Calculated properties

As measured, AlAsO4 (alarsite, P3121) has a density of 3.32 g/cm³. With PBEsol, we obtain for AlAsO4 [I-4] a cell length a of 5.122 Å, a lattice constant c of 7.566 Å, a theoretical density of 2.776 g/cc and a nearest-neighbor distance averaged over all atoms of 1.706 Å.

With PBEsol, we obtain for GaBNSb [R3m] (at 12 GPa) a cell length a of 3.355 Å, a lattice constant c of 16.89 Å, a theoretical density of 6.547 g/cc, a nearest-neighbor distance averaged over all atoms of 1.810 Å, a distance from nitrogen to the closest atom in its first coordination shell of 1.526 Å and a longest center-to-vertex distance in the N coordination polyhedron of 1.526 Å.

With PBE, we obtain for In₂AlSbAs₂ [I4̄m2] (biaxially strained by -2% in the (001) plane) a cell length a of 4.284 Å, a lattice constant c of 18.89 Å, a theoretical density of 5.058 g/cc, a nearest-neighbor distance averaged over all atoms of 2.618 Å, a distance from arsenic to the closest atom in its first coordination shell of 2.523 Å and a longest center-to-vertex distance in the As coordination polyhedron of 2.671 Å.

Calculations on a sheet of TaNb2Se6 with PBE yield a cell length a of 3.493 Å, a b-axis length of 18.19 Å, a nearest-neighbor distance averaged over all atoms of 2.587 Å and a vertical distance between the top and bottom atoms of 3.472 Å.

Calculations on InGaPAs [R3m] (biaxially strained by +1.2% in the (0001) plane) with LDA yield a cell length a of 4.083 Å, a lattice constant c of 19.84 Å, a theoretical density of 5.053 g/cc, a nearest-neighbor distance averaged over all atoms of 2.456 Å, a distance from indium to the closest atom in its first coordination shell of 2.526 Å and a longest center-to-vertex distance in the In coordination polyhedron of 2.556 Å.

Calculations on Eu₂Ir₃Ga₉ [Cmcm] with PBE+U yield a cell length a of 13.15 Å, a b-axis length of 7.689 Å and a lattice constant c of 9.845 Å.

In the lab, NaSb (P21/c) shows a = 6.8, b = 6.34, c = 12.48 Å (experimental cell quoted from Crystal Structures 1, on the paper's own axes) and a density of 4.03 g/cm³ (monoclinic, calculated density). Calculations on NaSb [P2₁/c] with r2SCAN yield a cell length a of 6.791 Å, a b-axis length of 6.336 Å, a lattice constant c of 12.48 Å, a theoretical density of 4.029 g/cc, a nearest-neighbor distance averaged over all atoms of 3.048 Å and a β angle of the conventional unit cell of 117.3 deg.

With r2SCAN, we obtain for Hf₂NbTi₃C₆ [C2/m] a cell length a of 16.41 Å, a b-axis length of 3.161 Å, a lattice constant c of 5.450 Å, a theoretical density of 8.284 g/cc, a nearest-neighbor distance averaged over all atoms of 2.210 Å and a β angle of the conventional unit cell of 109.3 deg.

Calculations on CdHg2Zn3Te6 [Cm] with PBEsol yield a cell length a of 23.14 Å, a b-axis length of 4.430 Å, a lattice constant c of 7.284 Å, a theoretical density of 6.563 g/cc, a nearest-neighbor distance averaged over all atoms of 2.688 Å and a β angle of the conventional unit cell of 90.03 deg.

Calculations on InGa₃O₆ [Cm] with PBE yield a cell length a of 12.53 Å, a b-axis length of 3.157 Å, a lattice constant c of 6.136 Å, a theoretical density of 5.936 g/cc, a nearest-neighbor distance averaged over all atoms of 1.929 Å and a β angle of the conventional unit cell of 104.6 deg.

Calculations on In₆Ga₆TeS₂Se₉ [P31m] (biaxially strained by +2.4% in the (0001) plane) with PBE+D3(BJ) yield a cell length a of 6.885 Å, a lattice constant c of 16.35 Å, a theoretical density of 4.971 g/cc, a nearest-neighbor distance averaged over all atoms of 2.575 Å, a distance from indium to the closest atom in its first coordination shell of 2.535 Å and a longest center-to-vertex distance in the In coordination polyhedron of 2.815 Å.

In the lab, AuIn2 (Fm-3m) shows a = 6.51 Å (CaF2 type) and a density of 10.3 g/cm³. Calculations on CaF2-type AuIn₂ with PBE yield a cell length a of 6.700 Å, a theoretical density of 9.421 g/cc and a nearest-neighbor distance averaged over all atoms of 2.901 Å.

With PBEsol, we obtain for HfSiC₂ [P3m1] (uniaxial [0001] strain of -1%) a cell length a of 3.366 Å, a lattice constant c of 5.265 Å, a theoretical density of 7.413 g/cc, a nearest-neighbor distance averaged over all atoms of 1.942 Å, a distance from hafnium to the closest atom in its first coordination shell of 2.068 Å and a longest center-to-vertex distance in the Hf coordination polyhedron of 2.219 Å.

Calculations on AgInCr₄Se₈ [F4̄3m] with PBEsol yield a cell length a of 10.64 Å, a theoretical density of 5.859 g/cc, a nearest-neighbor distance averaged over all atoms of 2.512 Å, a distance from silver to the closest atom in its first coordination shell of 2.558 Å and a longest center-to-vertex distance in the Ag coordination polyhedron of 2.558 Å.

With PBEsol, we obtain for TiVO4 [Pc] (-0.75% uniaxial strain along [010]) a cell length a of 5.433 Å, a b-axis length of 4.527 Å, a lattice constant c of 5.416 Å, a theoretical density of 4.491 g/cc, a nearest-neighbor distance averaged over all atoms of 1.851 Å and a distance from titanium to the closest atom in its first coordination shell of 1.852 Å.

Calculations on In4Ga2PAs5 [P3m1] (at 1.5 GPa) with PBEsol yield a cell length a of 4.148 Å, a lattice constant c of 20.40 Å, a theoretical density of 5.487 g/cc, a nearest-neighbor distance averaged over all atoms of 2.508 Å, a distance from gallium to the closest atom in its first coordination shell of 2.345 Å and a longest center-to-vertex distance in the Ga coordination polyhedron of 2.507 Å.

Calculations on FeC₂N₂S₂ [P1̄] (biaxially strained by -0.8% in the (001) plane) with rVV10 yield a cell length a of 3.635 Å, a b-axis length of 5.390 Å, a lattice constant c of 5.901 Å, a theoretical density of 2.637 g/cc, a nearest-neighbor distance averaged over all atoms of 1.415 Å and a distance from carbon to the closest atom in its first coordination shell of 1.175 Å.

In the lab, PtSi (Pnma) shows a = 5.61, b = 3.6, c = 5.95 Å (powder, X-ray diffraction, on the paper's own axes). In the lab, unstrained PtSi (MnP type, Pnma) shows a density of 12.4 g/cm³. With PBE, we obtain for orthorhombic PtSi (uniaxial [001] strain of +1.6%) a cell length a of 5.638 Å, a b-axis length of 3.600 Å, a lattice constant c of 6.089 Å, a theoretical density of 11.99 g/cc, a nearest-neighbor distance averaged over all atoms of 2.440 Å and a distance from silicon to the closest atom in its first coordination shell of 2.440 Å.

In experiments on Pt3In (Pm-3m), a = 3.988 Å (diffraction) and the density is 18.33 g/cm³ (yixunite, given as specific gravity). Calculations on Cu3Au-type Pt₃In with PBEsol yield a cell length a of 3.993 Å, a theoretical density of 18.26 g/cc and a nearest-neighbor distance averaged over all atoms of 2.823 Å.

With PBEsol, we obtain for SnSiO4 [Cmmm] (at 3 GPa) a cell length a of 6.246 Å, a b-axis length of 6.401 Å, a lattice constant c of 2.946 Å, a theoretical density of 5.944 g/cc, a nearest-neighbor distance averaged over all atoms of 1.829 Å and an avg. NN distance at the Sn site (6 neighbors) of 2.033 Å.

With PBEsol, we obtain for Co₂InAs [P2₁] (remark: doubtful) a cell length a of 4.773 Å and a lattice constant c of 4.947 Å.

In the lab, PbTe (Fm-3m) shows a = 6.473 Å (diffraction) and a density of 8.2379 g/cm³ (single crystal, 303.2 K). With PBE, we obtain for rock-salt PbTe [Fm-3m] a cell length a of 6.554 Å, a theoretical density of 7.898 g/cc, a nearest-neighbor distance averaged over all atoms of 3.277 Å and a shortest Pb nearest-neighbor distance of 3.277 Å.

In the lab, Rb2Pd3Se4 (Fddd) shows a = 6.353, b = 11.076, c = 27.092 Å (powder X-ray diffraction, on the paper's own axes). With r2SCAN, we obtain for Rb₂Pd₃Se₄ [Fddd] (uniaxial [010] strain of +1%) a cell length a of 6.370 Å, a b-axis length of 11.28 Å, a lattice constant c of 27.56 Å, a theoretical density of 5.409 g/cc, a nearest-neighbor distance averaged over all atoms of 2.737 Å and a distance from palladium to the closest atom in its first coordination shell of 2.467 Å.

Calculations on CuSbBr₄ [P2/m] (at 1 GPa) with LDA yield a cell length a of 6.092 Å, a b-axis length of 3.822 Å, a lattice constant c of 6.562 Å, a theoretical density of 5.494 g/cc and a nearest-neighbor distance averaged over all atoms of 2.589 Å.